{"formula": "CoNaS2", "sg": "P-3m1", "xc": "PBE", "formation energy [eV/atom]": -0.69}
{"formula": "La2AsO2", "sg": "P-1", "xc": "r2SCAN", "formation energy [eV/atom]": -2.97}
{"formula": "FeHf2Te2", "sg": "R3m", "xc": "r²SCAN+rVV10", "formation energy [eV/atom]": -0.23}
{"formula": "HoOCl", "sg": "P4/nmm", "observed": "formation enthalpy -239.2 kcal/mol (298 K)", "xc": "r2SCAN", "formation energy [eV/atom]": -3.45}
{"formula": "RuSbZr", "sg": "F-43m", "xc": "r²SCAN+rVV10", "formation energy [eV/atom]": -0.65}
{"formula": "Ba4Cu3LiO6", "sg": "Im-3m", "xc": "r2SCAN", "formation energy [eV/atom]": -1.99}
{"formula": "Tl3VSe4", "sg": "I-43m", "xc": "r²SCAN+rVV10", "formation energy [eV/atom]": -0.63}
{"formula": "AsGeRh", "sg": "Pmn21", "xc": "r2SCAN", "formation energy [eV/atom]": -0.43}
{"formula": "Be2Ni", "sg": "I4/mmm", "xc": "PBE", "formation energy [eV/atom]": -0.32}
{"formula": "Cu3PtSn4Th2", "sg": "P-4m2", "xc": "PBE", "formation energy [eV/atom]": -0.44}
{"formula": "As4IO6Rb", "sg": "P6/mmm", "xc": "r²SCAN+rVV10", "formation energy [eV/atom]": -1.41}
{"formula": "SrGdPt2", "sg": "Pmmn", "xc": "r2SCAN", "formation energy [eV/atom]": -1.08}
{"formula": "PdAc2O4", "sg": "I4/mmm", "xc": "r2SCAN", "formation energy [eV/atom]": -2.77}
{"formula": "rock salt FRb", "observed": "formation enthalpy -558 kJ/mol, or -2.89 eV/atom (298 K, thermochemical tables)", "xc": "r2SCAN", "formation energy [eV/atom]": -2.87}
{"formula": "SrCuSi", "sg": "P63/mmc", "xc": "r²SCAN+rVV10", "formation energy [eV/atom]": -0.38}
{"formula": "NbCu4Al8H", "sg": "I4mm", "case": "no spin", "xc": "r2SCAN", "formation energy [eV/atom]": -0.12}